Simulation summary

compound, symmetry, case, method, remark, result, experimental value
Ti₄MoIr₃, I4/mmm, -, DFT (PBEsol), -, lowest optical-branch frequency at the BZ center (negative for an imaginary mode) 100.8 cm⁻¹, -
Zr₆AlGaP, P-6, -, r2SCAN meta-GGA, -, atomic volume 20.2 A^3/atom, -
MnCo₂B₄, Immm, -, DFT (PBEsol), without LO-TO splitting, ω_max(Γ) 927 cm⁻¹, -
ordered In₀.₂₅Ga₀.₇₅Ni, R-3m, -, vdW-DF-cx, doubtful: it includes the strain energy of another functional's geometry, ΔHf -0.26 eV atom⁻¹, -
Ta₂TiSiC₄, P3m1, -, SCAN, -, atomic volume 12.8 A^3/atom, -
CuIrAl10, Pmmm, -, r2SCAN meta-GGA, -, longest Cu–neighbour distance in the first coordination sphere 2.843 Å, -
COS, R3m, at 3 GPa, r²SCAN+D3(BJ), without LO-TO splitting, ω_max(Γ) 2049 cm⁻¹, "COS (R3m): highest zone-centre phonon = 2004 cm⁻¹ (film, 65 K, infrared transmission at normal incidence)"
YAgO₂, P6₃/mmc, -, DFT (PBEsol), -, C33 268.1 GPa; C44 9.99 GPa; Poisson's ratio νH in the Hill approximation 0.379, -
Y₃FeAl₅, P-62m, -, HSE06 hybrid DFT, not the ground state; doubtful, ΔHf -0.49 eV atom⁻¹, -
FeCr₂S₄, Fd-3m, uniaxial [001] strain of +0.5%, DFT (PBEsol), -, total magnetic moment per atom 0.29 μB per atom, "unstrained FeCr2S4 (normal spinel, Fd-3m): saturation moment per atom = 0.2686 μB (single crystal, 4.2 K, SQUID magnetometry)"
K₂MgCl₂I₂, I4/mmm, -, DFT (PBEsol), -, median energy of optical transitions 7.788 eV; directional harmonic mean hole mass ⟨1/mh*⟩⁻¹ 1.022 mₑ, -
LaNbS₄, I4₁/a, at the lattice parameters of LaVS₄, HSE06 hybrid DFT, -, calculated band gap 2.00 eV, -